DFT results

According to r2SCAN+rVV10, AsAl2BN4 (Cm) has a hole effective mass mh* harmonically averaged over directions of 1.039 m_0. At the PET-OMAD-S (machine-learned potential) level, L12 Ni3Ge (Pm-3m, no. 221) (external pressure of 6 GPa) shows an atomic volume of 10.6 Å3/atom. At the HSE06@PBE level, a 2D sheet of potassium iodide shows a conduction band minimum below the vacuum level of 1.49 eV. At the GGA-PBEsol level, thorium titanate (C2/c, no. 15) (+0.5% uniaxial strain parallel to [010]) shows a static εr of 34.6. At the LAK level, CaBi2 (Cmcm, no. 63) (remark: doubtful: it includes the strain energy of another functional's geometry) shows a ΔEf of -0.43 eV per atom. At the PBE+D3(BJ) level, BeBrCl (Ima2, no. 46) (-2% uniaxial strain parallel to [001]) shows an atomic volume of 24.2 Å3/atom. Experimentally, BaTiO3 (P4mm) has a band gap of 3.2 eV (undoped). At the GW (G0W0 from PBE) level, rhombohedral BTO shows a calculated bandgap energy of 3.92 eV. At the DFT-LDA level, SnSi2O6 (C222, no. 21) (remark: doubtful: it includes the strain energy of another functional's geometry) shows a ΔEf of -2.50 eV per atom. According to LAK, Co3NiSi8 (R-3m, no. 166) (remark: doubtful: it includes the strain energy of another functional's geometry) has a ΔEf of -0.20 eV per atom. According to GGA-PBEsol, manganese dioxide (P42/mnm, no. 136) (constrained to the ReO2 lattice) has an average nearest-neighbor distance ⟨dNN⟩ of 1.866 Å and an average nearest-neighbor distance at the 6-coordinate Mn site of 1.968 Å. At the GGA-PBE level, ordered WSe0.5Te1.5 (P-6m2, no. 187) (ordered, space group P3m1, 0% unlike pairs) (remark: doubtful: the gap is so narrow that the bands may be inverted) shows a hole effective mass mh* harmonically averaged over directions of 0.594 m_0. Measurements on unstrained FeAl (Pm-3m) find a band gap of 0 eV (metallic, no gap). At the DFT-LDA level, FeAl (Pm-3m) (+2% uniaxial strain along [001], other dimensions held) shows a calculated bandgap energy of 0.00 eV. According to GLLB-SC, ordered In0.375Al0.625N (P3m1, no. 156) (+3% uniaxial strain parallel to [0001]) has a calculated bandgap energy of 0.93 eV. According to PET-OMat-S (machine-learned potential), dititanium carbide (Fd-3m, no. 227) has an atomic volume of 13.4 Å3/atom. According to MACE-MPA-0 (machine-learned potential), Mn3PdNi4 (Cmmm, no. 65) (remark: without LO-TO splitting) has a maximum zone-center phonon frequency (no LO-TO splitting) of 261 cm-1. At the GGA-PBE level, Fe2TeO6 (P42/mnm) (spins alternating (100) planes) shows a net spin moment of 0.00 μB per atom. According to r²SCAN, Li13Sn5 (P-3m1, no. 164) (-0.8% uniaxial strain parallel to [1-100]) has an average strain perpendicular to the loading direction of 0.110 %. According to PET-OMat-S (machine-learned potential), ordered Hg0.5Zn0.5S (R3m, no. 160) (+3% (0001) biaxial strain) has an E_strained − E_unstrained of 13.20 meV/atom and an average in-plane stress (σxx + σyy)/2 (tensile > 0) of 2.859 GPa. According to GGA-PBEsol, Ag6ZnSn (Pmm2, no. 25) (remark: without LO-TO splitting) has a maximum zone-center phonon frequency (no LO-TO splitting) of 174 cm-1. According to r²SCAN, 2H-cuprous aluminate (+2.4% (0001) biaxial strain) has a calculated lowest direct bandgap of 2.905 eV. Experimentally, unstrained BaSnS2 (P21/c) has a volume of 28.57 Å³/atom (diffraction). According to r²SCAN, BaSnS2 (P21/c, no. 14) (+1% uniaxial strain parallel to [010]) has an atomic volume of 29.9 Å3/atom. According to GGA-PBEsol, zircon-type ScAsO4 (I41/amd) has a static εr of 13.2. According to GGA-PBEsol, GaBN2 (R3m) (at 20 GPa) (remark: without LO-TO splitting) has a maximum zone-center phonon frequency (no LO-TO splitting) of 1141 cm-1. According to GGA-PBEsol, ordered AlP0.5As0.5 (Pm, no. 6) has an isotropic aggregate VP of 6.654 km s⁻¹, a S-wave velocity of the polycrystalline material of 3.721 km s⁻¹ and a Debye temperature ΘD from the average sound velocity of 442.8 K. According to GGA-PBE, Nb3CS2 (P-3m1) (at 3 GPa) has a DOS near EF (about ±0.4 eV) of 0.695 states/eV per atom. At the PET-OMAD-S (machine-learned potential) level, Ge4SSeTe2 (C2/m) (remark: without LO-TO splitting) shows a maximum zone-center phonon frequency (no LO-TO splitting) of 172 cm-1. According to revPBE+D3(BJ), Ga3P2Sb (P3m1, no. 156) (remark: doubtful) has a single-crystal elastic constant C44 of 34.58 GPa, a Hill-averaged Poisson ratio of 0.285, a HV (empirical estimate) of 5.257 GPa, an isotropic aggregate VP of 4.950 km s⁻¹, a S-wave velocity of the polycrystalline material of 2.713 km s⁻¹ and a Debye temperature ΘD from the average sound velocity of 316.7 K. At the GGA-PBE level, PbGe (R-3m, no. 166) shows a DOS near EF (about ±0.2 eV) of 0.569 states/eV per atom and a mean carrier speed at the Fermi energy of 7.321 10⁵ m/s. At the GFN1-xTB (tight binding) level, ordered PbSe0.5Te0.5 (Pmc21, no. 26) (+1.5% (100) biaxial strain) shows an atomic volume of 29.7 Å3/atom. According to GGA-PBEsol, Sr2PbTiO6 (P4mm, no. 99) has a calculated lowest direct bandgap of 1.413 eV. At the MACE-MPA-0 (machine-learned potential) level, Y2ScAlO6 (P-6m2, no. 187) (-0.5% (0001) biaxial strain) (remark: without LO-TO splitting) shows a maximum zone-center phonon frequency (no LO-TO splitting) of 805 cm-1. According to GGA-PBE, MgZn3Se4 (R-3m) has a frequency of the lowest Γ-point optical mode (negative values denote imaginary frequencies) of -82.18 cm-1.